compound, space group, case, functional, remark, result, expt.
MgSO, No. 160, -, PBEsol, -, E_f -1.3 eV per atom, -
Mg3P2, No. 224, -, MACE-MPA-0+D3(BJ) (machine-learned potential), -, volume 21 A^3/atom, volume = 20.75 Å³/atom (diffraction)
Y2Te2Se, -, "nanosheet, bilayer, one layer rotated by 180°, Te directly above Y", LDA, doubtful, ionization energy 5.9 eV, -
ordered In0.5Al0.5N, No. 31, -, PBE, -, ρ 5.391 g/cc; avg. NN distance r_NN 1.962 Å; lattice constant a 3.323 Å; lattice parameter b 5.899 Å; lattice constant c 5.337 Å; In–neighbour distance averaged over the 4 closest atoms 2.161 Å, -
Ge2SiCAs4O2, No. 1, 2/2 superlattice, PBEsol, -, electron band mass 0.52 m_0, -
In2S3, -, "sheet, two layers, turned 180°, S over In", PBE+D3(BJ), -, lattice constant a 3.805 Å; avg. NN distance r_NN 2.583 Å; thickness t measured between outermost atomic centres 14.93 Å; centre-to-centre interlayer spacing 8.885 Å, -
TiWCo4Al2, No. 123, 1/1 superlattice, PBE, -, N(E) within ~0.4 eV of E_F 0.683 states/eV per atom; spin polarisation of the electronic states near the Fermi level 37.56 %; max. atomic spin moment m_s 0.942 Bohr magnetons, -
Au2AgIn, No. 25, -, PET-MAD-S 1.6 (machine-learned potential), -, E_f -0.1 eV per atom, -